Calculated properties

## TiCo6Ge6 (No. 191)
PBEsol results
formation enthalpy: -0.37 eV per atom

## Fe4CoMn3B4 (No. 38)
PBEsol results
formation enthalpy: -0.39 eV per atom

## Zn5SnS5Se (No. 6)
PET-OMat-S (machine-learned potential) results
formation enthalpy: -0.67 eV per atom

## CaSnC2O6 (No. 148)
MACE-MPA-0 (machine-learned potential) results
formation enthalpy: -1.94 eV per atom

## SnGeSc4S8 (R3m)
PET-MAD-S 1.6 (machine-learned potential) results
formation enthalpy: -1.61 eV per atom

## ordered Sr1.5Ca1.5Zn (No. 51)
WC results
remark: doubtful: it includes the strain energy of another functional's geometry
formation enthalpy: -0.02 eV per atom

## Lu2ZnSi (No. 123)
r2SCAN results
formation enthalpy: -0.47 eV per atom

## Y6GeTe3Se2 (No. 12)
PBEsol results
formation enthalpy: -1.55 eV per atom

## KSrGeO3F (No. 187)
PBEsol results
formation enthalpy: -2.21 eV per atom

## Ta2Mo9 (No. 12)
vdW-DF3-opt2 results
remark: doubtful: it includes the strain energy of another functional's geometry
formation enthalpy: -0.10 eV per atom

## Sc3Ag2Hg (No. 123)
PBEsol results
formation enthalpy: -0.39 eV per atom

## A15 V3Au (No. 223)
PBEsol results
formation enthalpy: -0.08 eV per atom

## YAg (No. 63)
HSE06 results
formation enthalpy: -0.31 eV per atom
expt.: YAg (Pm-3m): formation enthalpy = -53.6 kJ/mol

## La6GeAs2 (No. 38)
PBEsol results
remark: doubtful: it relaxed to a cell whose proportions differ from the given one's by over 8%
formation enthalpy: -0.89 eV per atom

## ScSbRu2O6 (No. 12)
PBEsol results
formation enthalpy: -1.23 eV per atom

## SrAl2P2 (No. 194)
PBEsol results
formation enthalpy: -0.72 eV per atom